DFT results

| crystal | symmetry | case | method | remark | result | experiment |
|---|---|---|---|---|---|---|
| C10H8Br2Fe | P21, monoclinic | - | r2SCAN+D3(BJ) | - | lattice parameter a 6.220 angstrom; unit-cell edge length b 10.00 angstrom; unit cell dimension c 7.801 angstrom; mass per unit volume 2.376 g/cc; nearest-neighbor distance averaged over all atoms 1.233 angstrom; ∠(a, c) of the conventional cell 98.11 degrees | a = 6.229, b = 10.024, c = 7.835 Å (single crystal, 100 K, single-crystal X-ray diffraction, on the paper's own axes) |
| Sc4BSb2 | I4/mmm, tetragonal | - | r2SCAN | - | lattice parameter a 4.558 angstrom; unit cell dimension c 14.84 angstrom; mass per unit volume 4.678 g/cc; nearest-neighbor distance averaged over all atoms 2.492 angstrom | - |
| ScRhGaAl4 | P4/mmm, tetragonal | - | r2SCAN | - | lattice parameter a 4.185 angstrom; unit cell dimension c 6.695 angstrom; mass per unit volume 4.609 g/cc; nearest-neighbor distance averaged over all atoms 2.606 angstrom | - |
| AuTlI4 | C2/m, monoclinic | - | r2SCAN | - | lattice parameter a 8.327 angstrom; unit-cell edge length b 14.19 angstrom; unit cell dimension c 4.552 angstrom; mass per unit volume 6.007 g/cc; nearest-neighbor distance averaged over all atoms 2.821 angstrom; ∠(a, c) of the conventional cell 110.9 degrees | - |
| La2Pd4GaAl3 | P-4m2 | -2.4% uniaxial strain along [001] | r2SCAN | - | lattice parameter a 4.497 angstrom; unit cell dimension c 9.708 angstrom; mass per unit volume 7.224 g/cc; nearest-neighbor distance averaged over all atoms 2.663 angstrom; shortest center-to-vertex distance in the Pd coordination polyhedron 2.467 angstrom; maximum distance from Pd to its first-shell neighbors 2.564 angstrom | - |
| Mo3Co3Cu | R3m, rhombohedral | at 16 GPa | PBEsol | - | lattice parameter a 2.587 angstrom; unit cell dimension c 43.60 angstrom; mass per unit volume 10.42 g/cc; nearest-neighbor distance averaged over all atoms 2.492 angstrom; shortest center-to-vertex distance in the Mo coordination polyhedron 2.497 angstrom; maximum distance from Mo to its first-shell neighbors 2.878 angstrom | - |
| In2CuMnS4 | Fmm2, orthorhombic | - | PBEsol | - | lattice parameter a 7.940 angstrom; unit-cell edge length b 7.954 angstrom; unit cell dimension c 11.08 angstrom; mass per unit volume 4.520 g/cc; nearest-neighbor distance averaged over all atoms 2.362 angstrom | - |
| Hf5S2Se6Te2 | P3m1 | +1.2% biaxial strain in the (0001) plane | r2SCAN+D3(BJ) | - | lattice parameter a 3.801 angstrom; unit cell dimension c 31.17 angstrom; mass per unit volume 7.177 g/cc; nearest-neighbor distance averaged over all atoms 2.666 angstrom; shortest center-to-vertex distance in the Te coordination polyhedron 2.872 angstrom; maximum distance from Te to its first-shell neighbors 2.881 angstrom | - |
| Rb2SCl4Br2 | I4/mmm | - | HSE06 | - | lattice parameter a 7.307 angstrom; unit cell dimension c 10.15 angstrom; mass per unit volume 3.091 g/cc; nearest-neighbor distance averaged over all atoms 2.638 angstrom | - |
| Pt5PdCo6 | Immm | - | PBEsol | - | lattice parameter a 3.752 angstrom; unit-cell edge length b 7.333 angstrom; unit cell dimension c 11.26 angstrom; mass per unit volume 15.39 g/cc; nearest-neighbor distance averaged over all atoms 2.618 angstrom; shortest center-to-vertex distance in the Pd coordination polyhedron 2.623 angstrom | - |
| wurtzite-stannite Cu2CdGeS4 | Pmn21 | - | HSE06 | - | lattice parameter a 7.735 angstrom; unit-cell edge length b 6.578 angstrom; unit cell dimension c 6.316 angstrom; mass per unit volume 4.551 g/cc; nearest-neighbor distance averaged over all atoms 2.290 angstrom; shortest center-to-vertex distance in the S coordination polyhedron 2.228 angstrom | a = 7.702, b = 6.549, c = 6.293 Å (orthorhombic wurtzite-like, diffraction, on the paper's own axes), density 4.6067 g/cm³ (orthorhombic, from X-ray cell) |
| SnO | Cmc21, orthorhombic | - | rVV10 | - | lattice parameter a 4.620 angstrom; unit-cell edge length b 5.314 angstrom; unit cell dimension c 12.23 angstrom; mass per unit volume 5.958 g/cc; nearest-neighbor distance averaged over all atoms 2.183 angstrom | a = 5, b = 5.72, c = 11.12 Å (diffraction, on the paper's own axes); SnO (tetragonal, P4/nmm): density 6.45 g/cm³ (298 K) |
| KNiO6I | P312, trigonal | +2.4% uniaxial strain along [0001] | HSE06 | doubtful: two programs disagree under PBEsol | lattice parameter a 4.926 angstrom; maximum distance from O to its first-shell neighbors 1.871 angstrom | - |
| Sb2S3 | - | isolated sheet, -0.8% uniaxial strain along a shortest lattice vector | r2SCAN | - | lattice parameter a 3.776 angstrom; unit-cell edge length b 11.43 angstrom; nearest-neighbor distance averaged over all atoms 2.484 angstrom; vertical height h between the lowest and highest atoms 4.777 angstrom; shortest center-to-vertex distance in the S coordination polyhedron 2.425 angstrom; maximum distance from S to its first-shell neighbors 2.656 angstrom | - |
| Pt3PdSe8 | R-3m, rhombohedral | - | r2SCAN+D3(BJ) | - | lattice parameter a 7.378 angstrom; unit cell dimension c 17.08 angstrom; mass per unit volume 8.189 g/cc; nearest-neighbor distance averaged over all atoms 2.506 angstrom; shortest center-to-vertex distance in the Pt coordination polyhedron 2.505 angstrom; maximum distance from Pt to its first-shell neighbors 2.507 angstrom | - |
| C3H6O | P21/c, monoclinic | - | r2SCAN+D3(BJ) | - | lattice parameter a 9.233 angstrom; unit-cell edge length b 4.040 angstrom; unit cell dimension c 8.841 angstrom; mass per unit volume 1.182 g/cc; nearest-neighbor distance averaged over all atoms 1.107 angstrom; ∠(a, c) of the conventional cell 98.30 degrees | a = 9.473, c = 8.983 Å (100 K, powder X-ray diffraction, on the paper's own axes) |
| AgAu5Sn4Sb4 | P-1 | at 2 GPa | r2SCAN | - | lattice parameter a 6.762 angstrom; unit-cell edge length b 6.766 angstrom; unit cell dimension c 8.436 angstrom; mass per unit volume 10.22 g/cc; nearest-neighbor distance averaged over all atoms 2.737 angstrom; shortest center-to-vertex distance in the Sb coordination polyhedron 2.698 angstrom | - |
| Co2PtPd | P4/mmm | -1% uniaxial strain along [001] | PBEsol | - | lattice parameter a 2.654 angstrom; unit cell dimension c 14.49 angstrom; mass per unit volume 13.65 g/cc; nearest-neighbor distance averaged over all atoms 2.604 angstrom; shortest center-to-vertex distance in the Co coordination polyhedron 2.599 angstrom; maximum distance from Co to its first-shell neighbors 2.654 angstrom | - |
| Ta4Pd | I4/m, tetragonal | - | r2SCAN | - | lattice parameter a 7.179 angstrom; unit cell dimension c 3.381 angstrom; mass per unit volume 15.82 g/cc; nearest-neighbor distance averaged over all atoms 2.815 angstrom; shortest center-to-vertex distance in the Ta coordination polyhedron 2.807 angstrom; maximum distance from Ta to its first-shell neighbors 3.381 angstrom | - |
| Pt2Te3 | R-3m, rhombohedral | - | r2SCAN+D3(BJ) | - | lattice parameter a 4.011 angstrom; unit cell dimension c 51.23 angstrom; mass per unit volume 10.79 g/cc; nearest-neighbor distance averaged over all atoms 2.657 angstrom | a = 4.003, c = 50.89 Å (diffraction) |
| Ga2Mg5Bi | I4/mmm, tetragonal | -0.8% biaxial strain in the (001) plane | r2SCAN | - | lattice parameter a 6.252 angstrom; unit cell dimension c 8.705 angstrom; mass per unit volume 4.586 g/cc; nearest-neighbor distance averaged over all atoms 3.102 angstrom; shortest center-to-vertex distance in the Mg coordination polyhedron 3.102 angstrom; maximum distance from Mg to its first-shell neighbors 3.126 angstrom | - |
| InB7P6As2 | P3m1, trigonal | -0.8% biaxial strain in the (0001) plane | r2SCAN+D3(BJ) | - | lattice parameter a 3.151 angstrom; unit cell dimension c 24.84 angstrom; mass per unit volume 4.092 g/cc; nearest-neighbor distance averaged over all atoms 2.002 angstrom; shortest center-to-vertex distance in the P coordination polyhedron 1.936 angstrom; maximum distance from P to its first-shell neighbors 1.974 angstrom | - |
| YCu2Ga2 | P4/nmm, tetragonal | - | PBEsol | - | lattice parameter a 4.072 angstrom; unit cell dimension c 9.945 angstrom; mass per unit volume 7.157 g/cc; nearest-neighbor distance averaged over all atoms 2.530 angstrom | - |
| Hf2PdNiSi4 | Pm | - | r2SCAN | - | lattice parameter a 6.020 angstrom; unit-cell edge length b 3.033 angstrom; unit cell dimension c 6.807 angstrom; mass per unit volume 8.476 g/cc; nearest-neighbor distance averaged over all atoms 2.486 angstrom; ∠(a, c) of the conventional cell 90.22 degrees | - |